Computed values

According to HSE06@PBE, trigonal cadmium mercury zinc sulfide (CdHgZn2S4) (P3m1) (-2% (0001) biaxial strain) has a calculated electronic band gap of 1.59 eV.

According to HSE06@PBE, monoclinic Mg4SnSiO8 (P2/m) has a calculated electronic band gap of 5.06 eV.

At the DFT-PBE level, Pb3HfSn2O9 (Cmmm) shows a calculated electronic band gap of 2.32 eV.

At the DFT-PBEsol level, hexagonal Ru-Rh compound Ru9Rh (P-6m2) (-1.2% (0001) biaxial strain) shows a calculated electronic band gap of 0.00 eV.

According to GW (G0W0 from PBE), hexagonal InGaO3 has a calculated electronic band gap of 2.90 eV. Experiment gives InGaO3 (β-Ga2O3 type, C2/m) a band gap of 3.3 eV (approximate).

According to r2SCAN+D3(BJ), trigonal Sb2PI (P3m1) (external pressure of 4.5 GPa) has a calculated electronic band gap of 0.00 eV.

According to DFT (r2SCAN), GaAl6As5Sb2 (R3m) (-1.6% biaxial strain in the (0001) plane) has a calculated electronic band gap of 0.58 eV.

According to hybrid DFT (HSE06), TiO2-II (ε = +1.6% along [001], all other strain components zero) has a calculated electronic band gap of 4.01 eV. When TiO2 (Pbcn) is measured, the band gap is 3.18 eV (powder, nanostructure, valence-loss EELS and UV-VIS diffuse reflectance).

At the hybrid DFT (HSE06) level, monoclinic calcium gold zirconium sulfide (CaAu2ZrS4) (Pc) shows a calculated electronic band gap of 1.98 eV.

According to DFT-PBEsol, Ag3Zn3Pb2 (Pmm2) has a calculated electronic band gap of 0.00 eV.

At the HSE06@PBE level, a two-dimensional crystal of magnesium iodide (MgI2) shows a calculated electronic band gap of 4.63 eV.

According to PBE+D3, In2Ga2Sb3P (R3m) (+2% biaxial strain in the (0001) plane, other dimensions held) has a calculated electronic band gap of 0.00 eV.